First-principles data

PET-OMat-S (machine-learned potential) predicts that LaCeB8C4 [I4/mmm, tetragonal] (remark: without LO-TO splitting) has a highest phonon wavenumber at q = 0 (without LO–TO splitting) of 1328 cm^-1. DFT-PBE predicts that PtCuAl2 [P-3m1, trigonal] (remark: without LO-TO splitting) has a highest phonon wavenumber at q = 0 (without LO–TO splitting) of 262 cm^-1. GFN1-xTB (tight binding) gives an ultrathin sheet of ordered W0.5Mo0.5Se2 (ε = +2.4% along the shortest lattice translation, zero transverse strain) (remark: without LO-TO splitting) a highest phonon wavenumber at q = 0 (without LO–TO splitting) of 304 cm^-1. EAM (force field) gives CoAg [P4/nmm, tetragonal] (remark: without LO-TO splitting) a highest phonon wavenumber at q = 0 (without LO–TO splitting) of 257 cm^-1. DFT-PBEsol gives NaHgP [P4/nmm, tetragonal] (remark: without LO-TO splitting) a highest phonon wavenumber at q = 0 (without LO–TO splitting) of 264 cm^-1. PET-OMAD-S (machine-learned potential) gives NbW6 [C2/m, monoclinic] (remark: without LO-TO splitting) a highest phonon wavenumber at q = 0 (without LO–TO splitting) of 233 cm^-1. SevenNet-l3i5 (machine-learned potential) predicts that In2GaAlO6 [P-6m2] (at 8 GPa) (remark: without LO-TO splitting) has a highest phonon wavenumber at q = 0 (without LO–TO splitting) of 714 cm^-1. PBE+D3 gives zinc-blende AlP (remark: without LO-TO splitting) a highest phonon wavenumber at q = 0 (without LO–TO splitting) of 435 cm^-1. When it is measured, the zone-centre TO phonon is 54.6 meV (300 K). DFT-PBEsol predicts that Sc3InAl3N7 [I4mm, tetragonal] (remark: without LO-TO splitting) has a highest phonon wavenumber at q = 0 (without LO–TO splitting) of 831 cm^-1. WC predicts that ordered In0.5Ga0.5Sb [P3m1, trigonal] (ε_biax = -2% in the (0001) plane) (remark: without LO-TO splitting) has a highest phonon wavenumber at q = 0 (without LO–TO splitting) of 215 cm^-1. DFT-PBEsol predicts that alpha-NiS [P63/mmc] (-1% uniaxial strain along [1-100]) (remark: without LO-TO splitting) has a highest phonon wavenumber at q = 0 (without LO–TO splitting) of 291 cm^-1. When unstrained NiS (R3m) is measured, the highest zone-centre phonon is 370 cm⁻¹ (Raman). DFT-PBE gives Li6PBi [P-6m2] (+1.5% biaxial strain in the (0001) plane, other dimensions held) (remark: without LO-TO splitting) a highest phonon wavenumber at q = 0 (without LO–TO splitting) of 468 cm^-1.